Simulation summary

monoclinic Al₂InScN₄ (space group Pm, #6) by PBE => heat of formation -0.98 eV atom⁻¹
tetragonal GaCsO₂ (space group P4/mmm, #123) by LDA (remark: doubtful: it includes the strain energy of another functional's geometry) => heat of formation -1.57 eV atom⁻¹
Na6S5O (space group P3) by WC => heat of formation -0.97 eV atom⁻¹
tetragonal ZrHfC₂ (space group P4/mmm, #123) by revTPSS (remark: doubtful: it includes the strain energy of another functional's geometry) => heat of formation -1.08 eV atom⁻¹
orthorhombic Hf₂Ti₃C₂N₃ (space group Imm2, #44) by PBE => heat of formation -1.41 eV atom⁻¹
rhombohedral InSc₂Y₂N₅ (space group R3m, #160) by PW91 (remark: doubtful: it includes the strain energy of another functional's geometry) => heat of formation -1.61 eV atom⁻¹
tetragonal CuCdCl₄ (space group I4̄, #82) by MACE-MPA-0 (machine-learned potential) => heat of formation -0.88 eV atom⁻¹
SnGe3 (space group P-6m2) by PBE => heat of formation 0.05 eV atom⁻¹
MnP-type PtSi by PET-OMAD-S (machine-learned potential) => heat of formation -0.74 eV atom⁻¹ [expt.: formation enthalpy -120 kJ/mol, or -0.62 eV/atom (298.15 K)]
tetragonal GeZn₂O₄ (space group I4̄2m, #121) by PBE => heat of formation -1.51 eV atom⁻¹
trigonal Al₄N₃Sb (space group P3m1, #156) by r2SCAN (remark: doubtful: it includes the strain energy of another functional's geometry) => heat of formation -0.79 eV atom⁻¹
YAlN2 (space group P-6m2) by r2SCAN => heat of formation -1.23 eV atom⁻¹